Computed values

HfZrNbN<sub>3</sub> (space group Imm2, no. 44) | GGA-PBE | near-Fermi-level density of states (DOS, window half-width ≈ 0.2 eV): 0.309 states/eV per atom
Pb<sub>9</sub>TiO<sub>11</sub> (space group P4, no. 75), ε<sub>biax</sub> = -2.25% in the (001) plane | PBE+D3(BJ) | relative change in the (001) interplanar spacing: 5.877 %
AgBiO3 (space group R-3), -2.4% biaxial strain in the (0001) plane | GGA-PBEsol (remark: doubtful) | near-Fermi-level density of states (DOS, window half-width ≈ 0.2 eV): 0.213 states/eV per atom
ordered VS<sub>0.5</sub>Se<sub>1.5</sub> (space group P3m1, no. 156) | PBE+D3(BJ) | near-Fermi-level density of states (DOS, window half-width ≈ 0.2 eV): 0.403 states/eV per atom | spin polarisation of the electronic states near the Fermi level: -27.99 % | largest single-site spin moment (m<sub>max</sub>): 0.810 μ_B
SnSiO4 (space group C2) | r²SCAN | conduction-band effective mass: 0.63 m_e
C3Si (space group P3m1) | PET-MAD-S 1.6 (machine-learned potential) | cell volume per atom: 8 Å³/atom
RuCoCuAl<sub>3</sub> (space group Amm2, no. 38) | GGA-PBE | a-axis lattice constant: 3.006 Å | b-axis length: 4.135 Å | c-axis length: 12.47 Å | theoretical density: 6.520 g/cc | mean nearest-neighbor separation: 2.524 Å | shortest Cu–neighbor distance in the first coordination shell: 2.557 Å
GaAs, ε<sub>biax</sub> = -1% in the (001) plane | GGA-PBEsol (remark: without LO-TO splitting) | highest-frequency Γ mode without LO–TO splitting: 270 cm⁻¹ [experimental value: unstrained GaAs (F-43m): highest zone-centre phonon 269 cm⁻¹ (far-infrared ellipsometry)]
CdMnO<sub>2</sub> (space group C2/m, no. 12) | PET-OMat-S (machine-learned potential) (remark: doubtful) | cell volume per atom: 13 Å³/atom
Ti2Se (space group P-3m1) | GGA-PBE | computed E<sub>gap</sub>: 0.0 eV
ordered SnS<sub>0.5</sub>Se<sub>0.5</sub>, ultrathin sheet, uniaxially strained by +1.2% along a shortest lattice vector | HSE06@PBE | computed minimum direct energy gap: 1.325 eV
Sr2TiSnO6 (space group P4/mbm), on the lattice of Sr2HfSnO6 | GGA-PBE | mean nearest-neighbor separation: 2.173 Å | ⟨d⟩ from the Ti site to its 6 NNs: 2.026 Å
NaZnP (space group P4/nmm, no. 129), under uniaxial strain of -3% in the [001] direction | HSE06@PBE | computed minimum direct energy gap: 1.555 eV
In3Ga2As5 (space group I-4m2), -1% biaxial strain in the (100) plane | optB88-vdW | strain energy E<sub>s</sub>: 1.712 meV atom⁻¹ | average in-plane stress (tensile positive): -1.066 GPa
Li2TiWO6 (space group P4/mmm) | r2SCAN+rVV10 | computed minimum direct energy gap: 1.235 eV
MgGa3 (space group Pm-3m) | GGA-PBEsol | bulk modulus B: 58 GPa
SnMoSSe<sub>3</sub> (space group P3m1, no. 156) | rev-vdW-DF2 (remark: doubtful: it includes the strain energy of another functional's geometry) | ΔH<sub>f</sub>: -0.3 eV per atom
Fe (space group I4/mmm) | r²SCAN | near-Fermi-level density of states (DOS, window half-width ≈ 0.4 eV): 1.142 states/eV per atom | largest single-site spin moment (m<sub>max</sub>): 2.301 μ_B [experimental value: Fe (γ (fcc), Fm-3m): ordered moment 0.7 μB (for Fe, approximate, metastable γ-Fe at low temperature)]
PdAg<sub>7</sub> (space group Pmm2, no. 25) | GGA-PBE (remark: doubtful: it includes the strain energy of another functional's geometry) | ΔH<sub>f</sub>: 0.0 eV per atom
InBPSb (space group Pmm2, no. 25) | DFT-LDA | cell volume per atom: 21 Å³/atom
Sc2O2Te (space group I4/mmm) | GGA-PBE | a-axis lattice constant: 3.727 Å | c-axis length: 11.83 Å | theoretical density: 5.041 g/cc | mean nearest-neighbor separation: 2.343 Å | shortest Sc–neighbor distance in the first coordination shell: 2.104 Å | largest Sc–ligand distance in the first coordination shell: 2.104 Å
SnGeSi<sub>2</sub>O<sub>8</sub> (space group Pmmm, no. 47) | GGA-PBEsol | ΔH<sub>f</sub>: -2.1 eV per atom
PbTe, sheet | GGA-PBEsol | average in-plane Young's modulus of the sheet: 47.83 N/m
AuTlMn3O8 (space group Cm) | r²SCAN | near-Fermi-level density of states (DOS, window half-width ≈ 0.4 eV): 0.184 states/eV per atom | spin polarisation of the electronic states near the Fermi level: 6.12 % | largest single-site spin moment (m<sub>max</sub>): 2.920 μ_B